When CaLiN (No. 216) is calculated with r2SCANh, the E$_{form}$ is -0.72 eV atom⁻¹. When CaLiN (Pnma) is measured, the formation enthalpy is -217 kJ/mol (powder, high-temperature oxide melt drop solution calorimetry). When EuSO$_4$ (europous sulfate) (No. 85) is calculated with r2SCAN+rVV10, the largest atomic magnetic moment is 6.80 Bohr magnetons, the saturation magnetisation μ_0M_s is 1.10 T and the energy by which FM order is favored over the best competing order is 1 meV per magnetic atom.